We ran PW91 on BiKS2 [R-3m] and found that its volume is 28 Å³/atom. In experiments on it, the volume is 27.18 Å³/atom (293 K, diffraction).
We ran TPSS on AgCsO [I4/mmm] and found that its volume is 28 Å³/atom. Measurements on AgCsO (I4/mmm) find a volume of 26.96 Å³/atom (diffraction).
We ran DFT-PBE on TiSiO4 [Cmmm] (+1% uniaxial strain parallel to [001]) (remark: doubtful) and found that its mean electronic relative permittivity is 5.755.
When WHfCAl [R3m] (using the WTiCAl cell parameters) is calculated with MACE-MPA-0 (machine-learned potential), the lowest optical phonon at the zone centre (negative if imaginary) is 127.5 cm⁻¹.
When BiAuCuPd [F-43m] (under an applied pressure of 5 GPa) is calculated with DFT-r2SCAN, the density of states within about 0.2 eV of the Fermi level is 0.263 states/eV per atom and the mean Fermi velocity is 8.668 10⁵ m/s.
When Na6S5O [P31m] is calculated with CHGNet 0.3.0 (machine-learned potential) (remark: doubtful: it relaxed to a cell whose proportions differ from the given one's by over 8%), the volume is 21 Å³/atom.
When Ga3PAs2 [Cm] (-2.4% uniaxial strain along [001]) is calculated with SevenNet-l3i5 (machine-learned potential), the volume is 22 Å³/atom.
When ZnSiO3 [R32] (-1% uniaxial strain parallel to [0001]) is calculated with HSE06@PBE, the computed smallest direct gap is 5.789 eV.
We ran DFT-PBE on Pd8PI [P-4] and found that its bulk modulus is 121 GPa.
When NiCoMn2Sb2 [R3m] (under biaxial strain of +0.8% in the (11-20) plane) is calculated with MACE-MPA-0 (machine-learned potential), the volume is 17 Å³/atom.
When SiGe9 [Imm2] is calculated with SCAN, the formation energy is 0.0 eV/atom.
We ran DFT (LDA) on vacancy-ordered double perovskite SnCs2Br6 and found that its bulk modulus is 21 GPa. Experiment gives it a bulk modulus of 11 GPa (powder, synchrotron X-ray diffraction to 20 GPa).
When half-Heusler SnAuSc [F-43m] is calculated with DFT-PBE, the shear modulus (Hill average) is 43.84 GPa, the Young's modulus (Hill average) is 113.2 GPa, the elastic constant C11 is 132.8 GPa, the elastic constant C12 is 68.69 GPa and the elastic constant C44 is 54.09 GPa.
When vacancy-ordered double perovskite K2PtBr6 [Fm-3m] (+1.5% biaxial strain in the (001) plane) is calculated with DFT (LDA) (remark: doubtful), the mean electronic relative permittivity is 4.943 and the long-wavelength refractive index (mean over directions) is 2.223.
We ran DFT-PBEsol on a sheet of VS2 (remark: without LO-TO splitting) and found that its highest zone-center phonon frequency is 427 cm-1.
We ran MACE-MPA-0 (machine-learned potential) on Al2BiYO6 [I-42m] and found that its volume is 11 Å³/atom.
We ran DFT-PBE on NbW2 [I4/mmm] (-0.8% biaxial strain in the (001) plane) and found that its lattice constant a is 3.189 Å, its lattice constant c is 9.757 Å, its density is 15.41 g/cm³, its mean distance to the nearest neighbour is 2.761 Å, its shortest distance from W to its first shell of neighbours is 2.741 Å and its longest distance from W to its first shell of neighbours is 2.801 Å.
When Ni3IrTi4Si4 [Pm] is calculated with optB86b-vdW, the density of states within about 0.4 eV of the Fermi level is 0.633 states/eV per atom.
We ran GW (G0W0@PBEsol) on In2GaAlO6 [R3] (+3% biaxial strain in the (0001) plane) and found that its computed smallest direct gap is 3.375 eV.
We ran PBE+D3(BJ) on In4P3As [Amm2] and found that its volume is 27 Å³/atom.
When Sn3Se2Te [P-3m1] is calculated with DFT-PBE (remark: without LO-TO splitting), the highest zone-center phonon frequency is 146 cm-1.
We ran GFN1-xTB (tight binding) on CuPt-ordered AlGaAs2 (-1.5% uniaxial strain parallel to [0001]) and found that its volume is 23 Å³/atom.
We ran DFT-PBEsol on a nanosheet of Bi2MnTe4 and found that its ionization energy is 4.7 eV.
When CdPb3Se4 [R-3m] is calculated with LAK (remark: doubtful: it includes the strain energy of another functional's geometry), the formation energy is -0.6 eV/atom.